Sc2C in P-3m1, trigonal by r2SCAN+D3(BJ)-ATM -> calculated band gap 0.00 eV
2H delafossite AgAlO2 by HSE -> calculated band gap 2.87 eV; vs experiment: AgAlO2 (Pna21): band gap = 2.8 eV (powder)
K2HfTeO6 in Fm-3m by HSE -> calculated band gap 4.37 eV
YCu3Al2 in Cmmm by DFT-LDA -> calculated band gap 0.00 eV